| Crystal | Space group | experiment | Theory | Remark | Result |
|---|---|---|---|---|---|
| ordered Mo$_{0.5}$W$_{0.5}$Si$_3$C$_4$ | Amm2, No. 38 | - | r2SCAN meta-GGA | - | density 5.041 g/cm³; mean distance to the nearest neighbour 1.917 Å; lattice constant a 6.338 Å; lattice constant b 6.337 Å; lattice constant c 8.929 Å; mean distance from W to its 4 nearest neighbours 2.023 Å |
| CsRbAg6Te2S2 | Cm | - | HSE06 hybrid DFT | - | density 4.526 g/cm³; mean distance to the nearest neighbour 2.668 Å; lattice constant a 17.24 Å; lattice constant b 6.052 Å; lattice constant c 10.48 Å; β of the conventional cell 127.3 ° |
| Ba2HgIn | Immm | - | DFT (PBEsol) | - | density 6.921 g/cm³; mean distance to the nearest neighbour 3.582 Å; mean distance from Hg to its 8 nearest neighbours 3.582 Å |
| ordered Cs$_{0.5}$Rb$_{0.5}$Sn$_2$Br$_5$ | I422, No. 97 | - | HSE06 hybrid DFT | - | density 4.314 g/cm³; mean distance to the nearest neighbour 2.900 Å; lattice constant a 8.548 Å; lattice constant c 15.72 Å; mean distance from Rb to its 10 nearest neighbours 3.757 Å; mean distance from Cs to its 10 nearest neighbours 3.809 Å |
| Sr$_2$CrNbO$_6$ | Fm$\bar{3}$m, No. 225 | a = 7.873 Å (powder, Rietveld refinement) | HSE06 hybrid DFT | not the ground state | density 5.664 g/cm³; mean distance to the nearest neighbour 2.129 Å; lattice constant a 7.873 Å; mean distance from Sr to its 12 nearest neighbours 2.784 Å |
| Ti$_5$CuNi$_2$ | I4/mmm, No. 139 | - | r2SCAN meta-GGA | - | density 6.113 g/cm³; mean distance to the nearest neighbour 2.647 Å; lattice constant a 6.087 Å; lattice constant c 6.162 Å; mean distance from Ni to its 8 nearest neighbours 2.647 Å; mean distance from Cu to its 8 nearest neighbours 2.647 Å |
| Y$_3$NpH$_8$ | Pm$\bar{3}$m, No. 221 | - | DFT (PBEsol) | not the ground state | density 6.185 g/cm³; mean distance to the nearest neighbour 2.233 Å; lattice constant a 5.160 Å; mean distance from Np to its 8 nearest neighbours 2.240 Å; mean distance from Y to its 8 nearest neighbours 2.233 Å |
| La$_4$Y$_3$ScO$_{12}$ | P$\bar{1}$, No. 2 | - | DFT (PBEsol) | - | density 6.070 g/cm³; mean distance to the nearest neighbour 2.214 Å; lattice constant a 5.781 Å; lattice constant b 5.981 Å; lattice constant c 8.382 Å; mean distance from Sc to its 6 nearest neighbours 2.135 Å |
| Ir$_4$Cu$_3$Ni | Fmm2, No. 42 | - | r2SCAN meta-GGA | - | density 16.21 g/cm³; mean distance to the nearest neighbour 2.599 Å; lattice constant a 5.354 Å; lattice constant b 8.676 Å; lattice constant c 8.981 Å; mean distance from Ni to its 12 nearest neighbours 2.638 Å |
| ordered Bi$_2$S$_{0.5}$Te$_2$Se$_{0.5}$ | Cm, No. 8 | - | HSE06+D3 | - | density 7.478 g/cm³; mean distance to the nearest neighbour 2.949 Å; lattice constant a 20.63 Å; lattice constant b 4.275 Å; lattice constant c 7.401 Å; β of the conventional cell 97.40 ° |
| CoRh$_2$Se$_3$S | R$\bar{3}$m, No. 166 | - | r2SCAN meta-GGA | - | density 7.127 g/cm³; mean distance to the nearest neighbour 2.266 Å; lattice constant a 7.079 Å; lattice constant c 17.19 Å; mean distance from S to its 4 nearest neighbours 2.340 Å; mean distance from Se to its 4 nearest neighbours 2.425 Å |
| Zn4SnSiGe2P8 | Cm | - | r2SCAN meta-GGA | - | density 4.069 g/cm³; mean distance to the nearest neighbour 2.302 Å; lattice constant a 13.37 Å; lattice constant b 7.742 Å; lattice constant c 7.724 Å; β of the conventional cell 125.1 ° |
| geikielite (magnesium titanate) | R$\bar{3}$, No. 148 | density 3.85 g/cm³ (hexagonal, 298 K), a = 5.055, c = 13.899 Å (ilmenite) | DFT (PBEsol) | - | density 3.909 g/cm³; mean distance to the nearest neighbour 1.900 Å; lattice constant a 5.051 Å; lattice constant c 13.86 Å; mean distance from Mg to its 6 nearest neighbours 2.101 Å |
| Ca$_2$CuNiSi$_4$ | Imm2, No. 44 | - | DFT (PBEsol) | - | density 3.769 g/cm³; mean distance to the nearest neighbour 2.482 Å; lattice constant a 3.857 Å; lattice constant b 21.38 Å; lattice constant c 6.725 Å; mean distance from Ni to its 6 nearest neighbours 2.316 Å |
| ordered Cd$_{0.4}$Hg$_{0.6}$Se$_{0.2}$Te$_{0.8}$ | C2, No. 5 | - | r2SCAN meta-GGA | - | density 6.890 g/cm³; mean distance to the nearest neighbour 2.759 Å; lattice constant a 14.50 Å; lattice constant b 6.489 Å; lattice constant c 10.25 Å; β of the conventional cell 135.0 ° |
| CoRu$_3$Ag$_6$Cu$_6$ | Pm, No. 6 | - | DFT (PBEsol) | - | density 10.50 g/cm³; mean distance to the nearest neighbour 2.630 Å; lattice constant a 4.662 Å; lattice constant b 2.675 Å; lattice constant c 17.70 Å; β of the conventional cell 95.10 ° |
| Co2PdSe4 | C2/m | - | r2SCAN meta-GGA | - | density 7.232 g/cm³; mean distance to the nearest neighbour 2.400 Å; lattice constant a 12.77 Å; lattice constant b 3.562 Å; lattice constant c 6.135 Å; β of the conventional cell 117.2 ° |
| ordered Zn$_{0.5}$Cd$_{0.5}$GeN$_2$ | Pc, No. 7 | - | HSE06 hybrid DFT | - | density 6.436 g/cm³; mean distance to the nearest neighbour 1.923 Å; lattice constant a 5.303 Å; lattice constant b 5.542 Å; lattice constant c 8.507 Å; β of the conventional cell 128.5 ° |
| MgZn2Cd2HgTe6 | Cm | - | HSE06 hybrid DFT | - | density 5.665 g/cm³; mean distance to the nearest neighbour 2.733 Å; lattice constant a 16.82 Å; lattice constant b 4.518 Å; lattice constant c 10.79 Å; β of the conventional cell 105.8 ° |
| La$_2$TiN$_2$TeS | I4mm, No. 107 | - | HSE06 hybrid DFT | - | density 6.117 g/cm³; mean distance to the nearest neighbour 2.445 Å; mean distance from S to its nearest neighbour 2.414 Å; mean distance from Te to its nearest neighbour 3.207 Å |
| RbSe$_3$ | P$\bar{1}$, No. 2 | - | HSE06 hybrid DFT | - | density 3.806 g/cm³; mean distance to the nearest neighbour 2.636 Å; lattice constant a 4.864 Å; lattice constant b 10.25 Å; lattice constant c 11.43 Å; mean distance from Rb to its 11 nearest neighbours 3.830 Å |
| ordered In$_{0.6}$Al$_{0.2}$Ga$_{0.2}$Sb$_{0.2}$As$_{0.8}$ | Cm, No. 8 | - | r2SCAN meta-GGA | - | density 5.261 g/cm³; mean distance to the nearest neighbour 2.540 Å; lattice constant a 14.14 Å; lattice constant b 4.249 Å; lattice constant c 10.43 Å; β of the conventional cell 119.7 ° |
| Pb5SSe2Te2 | C2/m | - | r2SCAN meta-GGA | - | density 7.957 g/cm³; mean distance to the nearest neighbour 3.116 Å; shortest distance between two atoms 3.031 Å |
| SrSn$_2$O$_3$ | Cmcm, No. 63 | - | HSE06 hybrid DFT | - | density 5.457 g/cm³; mean distance to the nearest neighbour 2.153 Å; lattice constant a 6.099 Å; lattice constant b 9.589 Å; lattice constant c 7.763 Å; mean distance from Sr to its 5 nearest neighbours 2.577 Å |
| MoAl$_2$Cu$_3$ | C2, No. 5 | - | DFT (PBEsol) | - | density 7.096 g/cm³; mean distance to the nearest neighbour 2.589 Å; lattice constant a 7.904 Å; lattice constant b 4.602 Å; lattice constant c 5.179 Å; β of the conventional cell 122.2 ° |
| GdYPd$_6$In | P3m1, No. 156 | - | DFT (PBEsol) | - | density 10.01 g/cm³; mean distance to the nearest neighbour 2.667 Å; lattice constant a 5.659 Å; lattice constant c 5.977 Å; mean distance from Gd to its 15 nearest neighbours 3.215 Å; mean distance from Y to its 15 nearest neighbours 3.214 Å |
| Ga$_5$Sb$_3$Se$_3$ | Pmm2, No. 25 | - | HSE06 hybrid DFT | - | density 5.065 g/cm³; mean distance to the nearest neighbour 2.480 Å; lattice constant a 4.166 Å; lattice constant b 12.43 Å; lattice constant c 6.017 Å; mean distance from Sb to its 4 nearest neighbours 2.632 Å |
| Al$_5$AsTe$_2$Se$_2$ | Immm, No. 71 | - | DFT (PBEsol) | - | density 4.886 g/cm³; mean distance to the nearest neighbour 2.654 Å; lattice constant a 3.880 Å; lattice constant b 5.500 Å; lattice constant c 19.84 Å; mean distance from Se to its 6 nearest neighbours 2.775 Å |
| ordered In$_{0.5}$Ga$_{0.5}$Se$_{0.25}$S$_{0.75}$ | Fmm2, No. 42 | - | r2SCAN meta-GGA | - | density 4.677 g/cm³; mean distance to the nearest neighbour 2.510 Å; lattice constant a 6.146 Å; lattice constant b 11.25 Å; lattice constant c 11.17 Å; mean distance from Se to its 2 nearest neighbours 2.433 Å |
| Pb5STeSe3 | Imm2 | - | HSE06 hybrid DFT | - | density 7.964 g/cm³; mean distance to the nearest neighbour 3.034 Å; lattice constant a 4.376 Å; lattice constant b 6.219 Å; lattice constant c 21.95 Å; mean distance from Se to its 6 nearest neighbours 3.099 Å |
| Mg$_4$NiPtS$_8$ | C2/m, No. 12 | - | r2SCAN meta-GGA | - | density 3.721 g/cm³; mean distance to the nearest neighbour 2.372 Å; lattice constant a 12.68 Å; lattice constant b 7.111 Å; lattice constant c 7.297 Å; β of the conventional cell 124.5 ° |
| Sb$_2$TaVO$_8$ | Cm, No. 8 | - | r2SCAN meta-GGA | - | density 6.396 g/cm³; mean distance to the nearest neighbour 1.909 Å; lattice constant a 14.25 Å; lattice constant b 3.866 Å; lattice constant c 5.700 Å; β of the conventional cell 93.77 ° |